molybdenum sulfide selenide (MoSeS) [Pm], isolated sheet, thickness of 2 layers; GLLB-SC; calculated electronic band gap 1.6 eV [experiment: MoSeS (P3m1): optical gap 1.78 eV (film, 1 layer, 0 K, photoluminescence of the neutral exciton)]